Within GGA-PBEsol, CoMnSc [Imma] (+3.38% shear strain between [010] and [001]) (remark: not the ground state) is found to have an electronic density of states near the Fermi level (within about 0.2 eV) of 0.938 states/eV per atom, a spin polarization ratio near the Fermi energy of 7.30 %, a maximum spin magnetic moment on a single atom of 0.865 Bohr magnetons, a ΔE vs. the undeformed cell of 4.220 meV atom⁻¹ and a shear component of the stress tensor of 3.025 GPa. Within GGA-PBEsol, Ag₂SrAs₂ [P4/nmm] (remark: without LO-TO splitting) is found to have a top zone-centre optical mode of 215 cm-1. Sn₈AuPd [C222] (at 4 GPa) was studied in GGA-PBE, where its distance from gold to the furthest atom in its first coordination sphere equals 2.897 Å and its (V − V0)/V0 equals -6.107 %. FeCoPd2 [Fm-3m] was studied in PW91, where its total magnetic moment per atom equals 1.39 μ_B/atom. FeTeSe [Pmn21] was studied in MACE-MPA-0 (machine-learned potential), where its V/N equals 18.7 A^3/atom. Sn₄Ni₄AuAg [Pm] (+2.4% uniaxial strain along [010], other dimensions held) was studied in DFT-LDA, where its electronic density of states near the Fermi level (within about 0.2 eV) equals 0.374 states/eV per atom, its ΔE vs. the undeformed cell equals 5.680 meV atom⁻¹ and its applied uniaxial stress (σ > 0 for tension) equals 4.498 GPa. AgNa₂I₃ [P3̄m1] (+1.6% biaxial strain in the (0001) plane) was studied in GW (G0W0@LDA), where its theoretical minimum direct band gap equals 3.859 eV. Ni₂YbSiGe [I4mm] was studied in GGA-PBEsol, where its electronic density of states near the Fermi level (within about 0.2 eV) equals 1.054 states/eV per atom. sulvanite NbCu₃S₄ [P4̄3m] (+2% uniaxial strain along [001]) was studied in MACE-MPA-0 (machine-learned potential), where its V/N equals 21.7 A^3/atom. Experiment gives unstrained NbCu3S4 (P-43m) a volume of 20.80 Å³/atom (294 K, diffraction). TiSi [Cmmm] was studied in DFT-LDA, where its V/N equals 13.8 A^3/atom. Ta2NbCN2 [Imm2] was studied in GGA-PBE, where its V/N equals 11.8 A^3/atom. NiMn₂SSe₂ [P3m1] was studied in r2SCAN meta-GGA (remark: doubtful: it includes the strain energy of another functional's geometry), where its formation energy per atom equals -0.64 eV atom⁻¹.